Simulation summary

tetragonal VIr2Co intermetallic (space group P4/mmm), neutral iridium on the vanadium site (Ir(V)), 32-atom supercell, referenced to the pure elements by r2SCAN+SOC -> formation energy E_f 2.49 eV
(010) orthorhombic tantalum niobium molybdenum silicide TaNb2Mo2Si10 surface (space group Fmmm), 8.0 Å thick film by r2SCAN+D3(BJ) -> surface energy 2.47 J/m2
cubic Ta3Ni intermetallic (space group Pm-3n), nickel-site cobalt (Co(Ni)), 1/8 substitution by DFT-HSE06 -> ΔE_sub 0.47 eV
tetragonal magnesium rhodium nickel carbide MgRh2NiC (space group P4/mmm), neutral magnesium monovacancy (V(Mg)), 30-site supercell by DFT-r2SCAN -> D(E) averaged from about 0.4 eV below to about 0.4 eV above EF 0.584 states/eV per atom
monoclinic tin germanide SnGe (space group Cm), germanium-site arsenic (As(Ge)) (next to 2 Ge and 2 Sn), 1/18 substitution by r2SCAN+SOC (remark: doubtful: it includes the strain energy of another functional's geometry) -> ΔE_sub 0.20 eV
tetragonal niobium carbide Nb3C2 (space group P4/mbm) by PET-MAD-S 1.6 (machine-learned potential) -> atomic volume 12.2 A^3/atom
monoclinic hafnium zirconium titanium sulfide HfZr2TiS8 (space group P2), atomically thin sheet, 2-layer stack by DFT (LDA) -> ionisation energy 6.43 eV
GaI2 (space group C2) by DFT (LDA) -> formation energy per atom -0.74 eV/atom
orthorhombic perovskite NbKO3 by LC-ωPBE -> calculated widest DOS gap near the Fermi level EF 8.747 eV, calculated energy gap between occupied and unoccupied states 8.747 eV
monoclinic CrRu2 intermetallic (space group C2/m), (001) face, 6.0 Å thick film by DFT-r2SCAN (remark: doubtful: it includes the strain energy of another functional's geometry) -> surface energy 2.67 J/m2
cubic PtCu3 intermetallic (space group Pm-3m), (111) face, 8.5 Å thick film by DFT (LDA) (remark: doubtful: it includes the strain energy of another functional's geometry) -> surface energy 1.89 J/m2
monoclinic NiCu2Sn4 intermetallic (space group C2/m), (010) face, 8.2 Å thick film by DFT-HSE06 -> calculated band gap Eg 0.00 eV
cubic TiCu2Al intermetallic (space group Fm-3m), aluminum-site mercury (Hg(Al)), 1/8 substitution by DFT-PBEsol -> D(E) averaged from about 0.4 eV below to about 0.4 eV above EF 0.437 states/eV per atom
monoclinic tantalum tin sulfide TaSnS4 (space group C2/m) by r2SCAN+D3(BJ) (remark: doubtful: it includes the strain energy of another functional's geometry) -> formation energy per atom -0.84 eV/atom
orthorhombic strontium palladium copper germanide Sr2Pd4CuGe3 (space group C222), palladium-site iron (Fe(Pd)) (site 2 of 3), 1/12 substitution by PET-OMat-S (machine-learned potential) -> ΔE_sub 1.11 eV
orthorhombic Hf6CoPd2 intermetallic (space group Amm2), (010) face, 20.6 Å thick film by HSEsol -> calculated band gap Eg 0.00 eV
tetragonal TaW intermetallic (space group P4/nmm) by rev-vdW-DF2 -> D(E) averaged from about 0.4 eV below to about 0.4 eV above EF 0.723 states/eV per atom
triclinic AuSbS2 (space group P-1), neutral antimony monovacancy (V(Sb)), 32-site supercell by r2SCAN+D3(BJ) -> net magnetic moment of the simulation cell (spin only) 1 Bohr magnetons, largest atomic spin magnetic moment 0.231 Bohr magnetons
tetragonal YScAgCu intermetallic (space group P4mm), copper-site lithium (Li(Cu)), 1/8 substitution by DFT-PBEsol -> ΔE_sub 0.76 eV
InAlO2 (space group R-3m), Ti substituting for Al, 1 in 7 by DFT-PBEsol (remark: doubtful) -> ΔE_sub 0.10 eV
Pt4NiCu5 intermetallic, (100)-oriented film, ~13 Å thick, indexed on the ordered crystal's axes, outermost Cu replaced by Co by DFT-r2SCAN -> magnetic moment 0.40 μB per atom
hexagonal nickel chromium germanide Ni12CrGe5 (space group P-62m), middle pair by DFT-HSE06 -> D(E) averaged from about 0.4 eV below to about 0.4 eV above EF 0.331 states/eV per atom, degree of spin polarisation around EF -5.24 %, net magnetic moment of the simulation cell (spin only) 14.69 Bohr magnetons, largest atomic spin magnetic moment 3.225 Bohr magnetons
triclinic NiCu4Si2S7 (space group P1), copper-site cadmium (Cd(Cu)) (site 2 of 2), 1/8 substitution by EV93 -> D(E) averaged from about 0.4 eV below to about 0.4 eV above EF 0.335 states/eV per atom, degree of spin polarisation around EF -31.62 %, net magnetic moment of the simulation cell (spin only) 2.93 Bohr magnetons, largest atomic spin magnetic moment 0.915 Bohr magnetons
tetragonal calcium silver germanide CaAg2Ge2 (space group I4/mmm), neutral germanium on the silver site (Ge(Ag)), 25-atom supercell, referenced to the pure elements by SevenNet-l3i5 (machine-learned potential) -> formation energy E_f 0.45 eV
tetragonal YbPb intermetallic (space group P4/mmm), (101) face, 5.5 Å thick film by DFT-HSE06 (remark: doubtful: it includes the strain energy of another functional's geometry) -> surface energy 0.54 J/m2
hexagonal nickel molybdenum oxide Ni2Mo3O8 (space group P6_3mc) by OFR2 (remark: doubtful: a label or description may not fit the structure that was computed) -> D(E) averaged from about 0.4 eV below to about 0.4 eV above EF 0.315 states/eV per atom, degree of spin polarisation around EF -45.66 %, largest atomic spin magnetic moment 1.547 Bohr magnetons; vs measured: ordered moment 1.47 μB (hexagonal, polar honeycomb M2Mo3O8 type, single crystal, for Ni, 2 K, single-crystal neutron diffraction)
tetragonal AgCu7 intermetallic (space group P4/mmm), (110) face, 9.2 Å thick film by HSE03 -> work function 4.20 eV
Ba3AgSb2O9 (space group P-3m1), neutral H interstitial, 45-atom cell by DFT-r2SCAN -> largest host-atom relaxation distance 0.433 Å
rhombohedral Sb4Se3 (space group R-3m), neutral antimony interstitial (Sb(i)), 28-site supercell by r2SCAN+D3(BJ) -> calculated energy gap between occupied and unoccupied states 0.000 eV
(110) orthorhombic PbClBr surface (space group Pnma), 3.9 Å thick film by DFT-PBEsol -> surface energy 0.17 J/m2
monoclinic Pb4SSe3 (space group C2/m) by HISS -> calculated minimum direct band gap 0.957 eV
Sn2TeS6 (space group P-31m), sheet, 4 layers by rVV10 -> ionisation energy 6.19 eV